Calculated properties

Sc2Ga2YN5 [I-4m2]
functional: SevenNet-l3i5 (machine-learned potential)
enthalpy of formation: -1.10 eV atom⁻¹

Br1 Sb1 Zn2 [R-3m], in the unit cell of Zn2AsBr
functional: r2SCAN
computed VBM–CBM gap: 0.00 eV

LiZn4PBi2 [P4/mmm]
functional: PBEsol
computed VBM–CBM gap: 0.00 eV

Cd1 Mg6 Se2 Te5 [R3m, rhombohedral]
functional: PBE
enthalpy of formation: -0.90 eV atom⁻¹

yttrium aluminum nitride (YAl<sub>2</sub>N<sub>3</sub>) [Cm, monoclinic]
functional: PBE
calculated density: 3.937 g/cm^3
average distance from each atom to its closest neighbor: 1.956 Å
unit cell dimension a: 12.10 Å
b-axis lattice constant: 3.352 Å
c: 7.951 Å
interaxial angle β in the conventional cell: 104.7 degrees

ferroelectric lithium tantalate, initial symmetry: Cc (No. 9)
functional: revPBE
cell volume per atom: 11.2 Å3/atom
lab value: volume 10.57 Å³/atom (293 K, diffraction)

Ga3TeSeS, sheet, +3% biaxial strain in its plane
functional: GLLB-SC
computed smallest direct gap: 2.274 eV

Ta2O5 [Cmmm], +1.5% biaxial strain in the (001) plane
functional: PBE
computed smallest direct gap: 2.802 eV
lab value: unstrained Ta2O5 (Amm2): band gap 4.0 eV (powder, diffuse reflectance)